Simulation summary

AlNi (C2/m), -2% (010) biaxial strain by r²SCAN -> V/N 11.9 A^3/atom [lab value: unstrained AlNi (Pm-3m): volume 11.96 Å³/atom (diffraction)]
ordered Cd$_{0.25}$Hg$_{0.25}$Zn$_{0.5}$Se (P3m1), +2% (0001) biaxial strain by GGA-PBEsol -> V/N 26.1 A^3/atom
spinel CdCo$_2$O$_4$ by PBE+U -> V/N 10.7 A^3/atom
ordered Mg$_{0.5}$Zn$_{0.5}$SnO$_3$ (R3) by GGA-PBEsol -> V/N 11.4 A^3/atom
ordered SnHf$_{0.5}$Zr$_{0.5}$O$_3$ (P4/mmm) by GGA-PBEsol -> V/N 14.0 A^3/atom
CoNiSi$_4$ (R-3m), -1% (10-10) biaxial strain by GGA-PBEsol -> V/N 12.5 A^3/atom
In$_2$MgO$_4$ (I4/mmm) by GGA-PBEsol -> V/N 11.5 A^3/atom
In (P6$_3$/mmc) by PET-OMat-S (machine-learned potential) -> V/N 27.6 A^3/atom [lab value: In (I4/mmm): volume 25.49 Å³/atom (diffraction)]
CNNbZr (P4/mmm) by MS2 -> V/N 11.8 A^3/atom
MoNTi (Imma), under uniaxial strain of -1% in the [010] direction by GGA-PBEsol -> V/N 11.8 A^3/atom
rock-salt NTi, +1% (110) biaxial strain by r²SCAN -> V/N 9.7 A^3/atom [lab value: unstrained NTi (Fm-3m): volume 9.51 Å³/atom (diffraction)]
SnSi3C2Ge2 (P3m1) by r²SCAN -> V/N 17.0 A^3/atom
Ga$_6$N$_5$P (Cm), +1.5% (001) biaxial strain by GGA-PBEsol -> V/N 12.8 A^3/atom
ordered Sn$_{0.75}$Ge$_{0.25}$O$_2$ (Immm), +1.5% (100) biaxial strain by rigid-ion Morse (force field) -> V/N 11.6 A^3/atom
HfZn (Pm-3m) by GGA-PBEsol -> V/N 17.2 A^3/atom
AlLiLu$_4$S$_8$ (F-43m) by MACE-MPA-0 (machine-learned potential) -> V/N 23.0 A^3/atom
ordered Ga$_{0.5}$Al$_{0.5}$Sb (P-4m2) by AM05 -> V/N 29.3 A^3/atom
stannite CuGaS$_4$Zn$_2$, under uniaxial strain of -1% in the [001] direction by PET-MAD-S 1.6+D3(BJ) (machine-learned potential) -> V/N 18.8 A^3/atom [lab value: unstrained CuGaS4Zn2 (I-42m): volume 19.03 Å³/atom (299 K, diffraction)]
Ag$_2$Cu$_3$PdSn$_2$ (Pm) by LDA -> V/N 15.1 A^3/atom
K$_5$LiSe$_3$ (P-62m), at a pressure of 2 GPa by PET-MAD-S 1.6 (machine-learned potential) -> V/N 30.7 A^3/atom
CoFeMnNi (Pmm2) by MACE-MPA-0 (machine-learned potential) -> V/N 11.5 A^3/atom
Sm3Co6Sn5 (Immm) by GGA-PBE -> V/N 19.0 A^3/atom
Ge$_2$S$_5$Sb$_2$ (Cm) by GGA-PBEsol -> V/N 22.3 A^3/atom
α-Al$_2$O$_3$ by GGA-PBEsol -> V/N 8.6 A^3/atom [lab value: volume 8.49 Å³/atom (298 K, diffraction)]